Calculated properties

| Crystal | Space group | System | Functional | Result | experiment |
|---|---|---|---|---|---|
| KLiTe | #129 | carriers: electrons | full matrix elements in PBEsol, on HSE06's bands | μe from full e–ph matrix elements 110 cm² V⁻¹ s⁻¹ | - |
| L10 iron palladium | - | - | r2SCAN | total magnetic moment per atom 1.7 μB per atom | Fe0.5Pd0.5 (alloy, Fm-3m): saturation moment per atom 1.604 μB |
| ZB indium monophosphide | - | - | at 0 K, r2SCAN | largest clamped electro-optic coefficient 2.94 pm/V; largest n³r at constant strain 89.1 pm/V; best-direction ratio of clamped n³r to the dielectric constant along the field 7.03 pm/V | - |
| RbTiF5 | #51 | - | HSE06 | theoretical Eg 6.4 eV | - |
| K3AgGe4 | Pmmn | - | r2SCAN | formation energy from the elements -0.2 eV/atom | - |
| NaTiO(PO4) | #9 | - | PBE0 | total magnetic moment per atom 0.0 μB per atom | - |
| CaLuSe2 | #166 | - | r2SCAN | total magnetic moment per atom 0.0 μB per atom | - |
| tin hexathiohypodiphosphate | #148 | - | r2SCAN+rVV10 | formation energy from the elements -0.4 eV/atom | - |
| Sr7Ag2Al12O24 | R3m | - | r2SCAN with independent particles and HSE06's gap, at long wavelengths | static birefringence Δn (IPA) 0.026; n(0) (IPA) 1.75 | - |
| Ac2OsTe | #225 | - | r2SCAN | total magnetic moment per atom 0.0 μB per atom | - |
| Li8PtN2 | #191 | - | HSE06 | theoretical Eg 0.0 eV | - |
| Mg2PdB2 | #194 | - | r2SCAN | total magnetic moment per atom 0.0 μB per atom | - |
| Zn2(NO3)Cl3 | C2 | - | r2SCAN+rVV10, for one domain at 0 K | unsigned longitudinal piezoelectric modulus d in the c direction 0.0 pC/N | - |
| Zn2GeS4 | #82 | temperature: 300, doping: 19 | r2SCAN's bands with HSE06's correction to the gap (without spin-orbit coupling) | theoretical E_CBM − E_VBM of the bands used (negative for an overlap) 3.11 eV | - |
| thallous dihydrogen phosphate | #29 | - | r2SCAN+rVV10 | formation energy from the elements -1.7 eV/atom | - |
| KCu2TaS4 | P2 | gap: own, wavelength: 589, thickness: 500 | r2SCAN+rVV10 | birefringence Δn at 589 nm 0.341 | - |
| high-temperature Li3InBr6 | - | - | HSE06 | theoretical Eg 3.9 eV | - |
| PbSc2Zr2O6 | #139 | - | r2SCAN | ρ_calc 6.24 g cm⁻³; E_hull (compound itself excluded from the hull) 91 meV/atom; cohesive energy per atom 6.80 eV/atom; electronic DOS g(EF) 0.08 per eV per atom | - |
| NaPtGa | #62 | - | r2SCAN, from the optical spectrum | ωp,intra 4.49 eV | - |
| cubic perovskite barium lithium hydride | - | - | the Bethe-Salpeter equation (on r2SCAN's bands) | BSE-calculated electron–hole binding energy of the lowest-lying spin-singlet exciton 0.189 eV; splitting between the lowest singlet and the lowest bright exciton 0.000 meV; total oscillator strength f_tot of the first bright exciton 1.18 per nm³; oscillator strength of the first bright exciton along its strongest polarization direction 1.2 per nm³; E(S1) − E(T1) 25.6 meV | - |
| C15 Laves phase TaV2 | - | - | PBEsol | phonon-limited electrical resistivity at 300 K in the lowest-resistivity direction 80.21 uOhm cm; ratio of the largest to the smallest principal resistivity 1.00; ρph(77 K) from Ziman's resistivity formula 9.73 uOhm cm; temperature coefficient of the phonon-limited resistivity at 300 K 0.38 % per K; Drude relaxation time at 300 K 5.0 fs; DFT-PBEsol intraband plasma frequency 3.49 eV | - |
| CaTi3N4 | R-3m | - | PBEsol, fully quasi-harmonic | average linear CTE at 300 K from full quasi-harmonic PBEsol calculations 9.1 ppm/K | - |
| CaMnHgP2 | #11 | - | r2SCAN+rVV10 | cell volume per atom 21 A^3/atom | - |
| Ba2Mg3SiAs2 | #194 | - | r2SCAN+rVV10 | total magnetic moment per atom 0.0 μB per atom | - |